Simulation summary

Compound & Space group & System & Functional & Result & observed \\
\hline
Al$_4$NPAs$_2$ & R3m & at 9 GPa & PET-OMAD-S (machine-learned potential) & volume 17 Å³/atom & - \\
Pb$_3$Sn$_2$Se$_2$Te$_3$ & I4mm & - & HSE06 & calculated band gap 0.4 eV & - \\
Cd$_5$ZnS$_5$Se & P3m1 & at 0.5 GPa & HSE06@PBE & calculated band gap 1.6 eV & - \\
InTe & I4/mcm & - & PBEsol & lattice constant a 8.332 Å; lattice constant c 7.051 Å; density 6.579 g/cm³; mean distance to the nearest neighbour 2.998 Å; shortest distance from Te to its first shell of neighbours 2.828 Å; longest distance from Te to its first shell of neighbours 2.828 Å & a = 8.44, c = 7.2 Å (tetragonal), density = 6.29 g/cm³ (tetragonal) \\
AlSi$_2$TaO$_8$ & I-4m2 & - & revTPSS & hole mass (harmonic mean over directions) 1.931 m_e & - \\
SrPbAsBr & Pmm2 & on the lattice of SrPbAsI & PBE+D3(BJ) & calculated smallest direct gap 1.070 eV & - \\
Co3PtSi4 & R3 & - & PET-OMat-S (machine-learned potential) & lowest optical phonon at the zone centre (negative if imaginary) 100.0 cm⁻¹ & - \\
Gd3PtAu6B2 & R-3m & - & PBE+U & energy of formation -0.3 eV/atom & - \\
ordered Hf$_{0.2}$Zr$_{0.8}$N & Immm & - & PBE & density of states within about 0.2 eV of the Fermi level 0.308 states/eV per atom & - \\
CuCl & I4$_1$/amd & - & PBEsol & volume 20 Å³/atom & CuCl (P63mc): volume = 21.25 Å³/atom (diffraction) \\
Li$_4$NbO$_4$ & I4/m & - & PBEsol & volume 11 Å³/atom & - \\
CuAl$_2$O$_4$ spinel & - & - & PBEsol & density 4.565 g/cm³; mean distance to the nearest neighbour 1.918 Å; lattice constant a 8.084 Å; mean distance from the Cu site to its 4 nearest neighbours 1.949 Å & density = 4.625 g/cm³ (spinel, X-ray density), a = 8.08 Å (powder X-ray diffraction at room temperature) \\
SnI$_4$ & P2/c & - & PBE0 & calculated band gap 1.6 eV & SnI4 (Pa-3): optical gap = 2.6 eV (film, UV-vis absorption) \\
AgCoO2 & R-3m & +0.75% uniaxial strain along [0001] & PBEsol & lattice constant a 2.837 Å; lattice constant c 18.50 Å; density 7.679 g/cm³; mean distance to the nearest neighbour 1.954 Å; shortest distance from Ag to its first shell of neighbours 2.132 Å; longest distance from Ag to its first shell of neighbours 2.132 Å & unstrained AgCoO2 (3-layer polytype, R-3m): a = 2.873, c = 18.336 Å (powder) \\
ordered Sn$_{0.25}$Ge$_{0.75}$ & P-4m2 & Pmm2 order & GFN1-xTB (tight binding) & volume 26 Å³/atom & - \\
GeSc$_4$Te$_7$ & P-3m1 & +1.6% biaxial strain in the (0001) plane & rev-vdW-DF2 & calculated smallest direct gap 0.956 eV & - \\